B1 TaC by PW91 -> density of states within about 0.2 eV of the Fermi energy 0.314 states/eV per atom, average vF 9.581 10⁵ m/s
AuSbO2 (R-3m), on the lattice of AuAlO2 by revPBE -> density of states within about 0.2 eV of the Fermi energy 0.422 states/eV per atom, average vF 4.665 10⁵ m/s
GaLiSSe (P3m1, no. 156), at the lattice parameters of InGaSSe by DFT-LDA -> density of states within about 0.2 eV of the Fermi energy 0.256 states/eV per atom
half-Heusler NiMnSb (F-43m) by GGA-PBEsol -> density of states within about 0.2 eV of the Fermi energy 0.242 states/eV per atom, average vF 8.143 10⁵ m/s, spin polarization near the Fermi level 93.48 %, max. atomic spin moment ms 3.614 Bohr magnetons, isotropically averaged Drude plasma energy 5.203 eV, ρ × λ (directional average) 15.44 10⁻¹⁶ Ω m² [experiment: ordered moment = 3.85 μB (half-Heusler, for Mn, spin moment only, XMCD sum rules); NiMnSb (F-43m): plasma energy = 4.46 eV (film, 300 K, IR reflectance)]
GaAg (Pm-3m, no. 221), at the lattice parameters of IrGa by vdW-DF-cx -> density of states within about 0.2 eV of the Fermi energy 0.321 states/eV per atom, average vF 10.66 10⁵ m/s
WSbCl (P-6m2) by rev-vdW-DF2 -> density of states within about 0.2 eV of the Fermi energy 0.769 states/eV per atom
SnNiRhMn (F-43m, no. 216), biaxially strained by +3% in the (111) plane by rSCAN -> density of states within about 0.2 eV of the Fermi energy 0.713 states/eV per atom, average vF 4.193 10⁵ m/s, spin polarization near the Fermi level -45.23 %, max. atomic spin moment ms 3.970 Bohr magnetons
NdB6 (Pm-3m, no. 221) by r²SCAN -> density of states within about 0.2 eV of the Fermi energy 0.506 states/eV per atom, spin polarization near the Fermi level 87.44 %, max. atomic spin moment ms 3.117 Bohr magnetons [experiment: ordered moment = 1.74 μB (for Nd, roughly)]
NbSSe, 2D sheet, in-plane εxx = εyy = +3% by GFN1-xTB (tight binding) -> density of states within about 0.2 eV of the Fermi energy 1.578 states/eV per atom, strain energy per atom 12.62 meV atom⁻¹, average in-plane stress (tensile positive) 1.957 N/m
L21 InCu2Lu by GGA-PBE -> density of states within about 0.2 eV of the Fermi energy 0.321 states/eV per atom, average vF 7.319 10⁵ m/s
Nb by GGA-PBEsol -> density of states within about 0.2 eV of the Fermi energy 1.478 states/eV per atom, average vF 5.738 10⁵ m/s
LuMg (Pm-3m, no. 221) by DFT-LDA -> density of states within about 0.2 eV of the Fermi energy 1.144 states/eV per atom, average vF 3.558 10⁵ m/s
LaGa2 (P6/mmm) by GGA-PBEsol -> density of states within about 0.2 eV of the Fermi energy 0.560 states/eV per atom, average vF 4.643 10⁵ m/s
NbOTe (Cmmm, no. 65) by LAK -> density of states within about 0.2 eV of the Fermi energy 0.646 states/eV per atom
AuAgIn (P63/mmc) by GGA-PBEsol -> density of states within about 0.2 eV of the Fermi energy 0.218 states/eV per atom
NdMn2Si2 (I4/mmm), +2.25% uniaxial strain along [110] by GGA-PBEsol -> density of states within about 0.2 eV of the Fermi energy 1.846 states/eV per atom, spin polarization near the Fermi level 64.22 %, max. atomic spin moment ms 2.876 Bohr magnetons, applied uniaxial stress (σ > 0 for tension) 3.949 GPa [experiment: unstrained NdMn2Si2 (I4/mmm): ordered moment = 2.83 μB (for Nd, 1.6 K, neutron diffraction)]